{"formula": "orthorhombic ReGd2C2", "sg": "Pnma", "xc": "r²SCAN", "volume [Å^3/atom]": 17}
{"formula": "tetragonal Fe2SiO4F", "sg": "I4_1/amd", "xc": "the learned potential PET-OMATPES, at its own relaxed structure and not DFT's", "mean atomic volume of the MLFF-optimized structure [Å^3/atom]": 11.68, "MLIP formation energy (MLIP-relaxed structures) [eV atom⁻¹]": -2.221, "ML-potential decomposition energy (negative if stable, all structures relaxed with the same potential) [meV/atom]": 9}
{"formula": "rhombohedral Mn4Si3S", "sg": "R3", "xc": "GGA-PBE", "D_calc [g/cc]": 6.07, "E_compound − E_competing phases [meV/atom]": 145, "cohesion energy [eV atom⁻¹]": 4.39, "D(E_F) [per eV per atom]": 0.63}
{"formula": "Li4BaTe3", "sg": "P4/mmm", "xc": "HSE", "computed minimum direct band gap [eV]": 2.20}
{"formula": "KWSbO6", "sg": "P-1", "case": "gap: HSE06", "xc": "the Bethe-Salpeter equation (on r2SCAN's bands)", "lowest singlet exciton binding energy from the Bethe–Salpeter equation [eV]": 0.770, "energy of the first bright exciton relative to the lowest singlet exciton [meV]": 540, "total oscillator strength density of the lowest-lying bright exciton [per nm³]": 0.52, "lowest bright exciton oscillator strength for optimally polarised light [per nm³]": 1.6, "ΔE_ST [meV]": 260.1}
{"formula": "cubic actinium nitride (AcN)", "sg": "Fm-3m", "xc": "optB88-vdW", "ΔE_f [eV atom⁻¹]": -1.3}
{"formula": "rhombohedral indium(III) iodide (InI3)", "sg": "R-3", "xc": "HSE", "computed minimum direct band gap [eV]": 2.62}
{"formula": "orthorhombic Al3TlTe5", "sg": "Cmc2_1", "xc": "r2SCAN+rVV10", "ΔE_f [eV atom⁻¹]": -0.5}
{"formula": "Sr2Be3O5", "sg": "P321", "xc": "r²SCAN", "ΔE_f [eV atom⁻¹]": -3.0}
{"formula": "Bi2ZnTiO6", "sg": "R3", "xc": "HSE", "net spin moment [μ_B/atom]": 0.0}
{"formula": "rhombohedral Fe3Mn4NiO8", "sg": "R-3m", "xc": "r²SCAN", "ΔE_f [eV atom⁻¹]": -1.5}
{"formula": "orthorhombic Ni6MoTa", "sg": "Pmm2", "xc": "r²SCAN", "computed energy gap [eV]": 0.0}
{"formula": "hexagonal Fe2Ba3TeO9", "sg": "P6_3mc", "xc": "r2SCAN+U", "computed energy gap [eV]": 2.8}
{"formula": "orthorhombic FeCsO2", "sg": "Pca2_1", "case": "transition: Néel", "xc": "r2SCAN+U fit to orders, Monte Carlo", "Néel temperature T_N from a fit to the energies of magnetic orderings [K]": 830}
{"formula": "hexagonal TlPdGd", "sg": "P-62m", "xc": "r²SCAN", "volume [Å^3/atom]": 23, "expt.": "volume = 22.09 Å³/atom (diffraction)"}
{"formula": "cubic cadmium telluride (CdTe)", "sg": "Pm-3n", "xc": "GGA-PBE", "ΔE_f [eV atom⁻¹]": -0.4, "expt.": "CdTe (zincblende, F-43m): formation enthalpy = -100.5 kJ/mol, or -0.5208 eV/atom (298.15 K)"}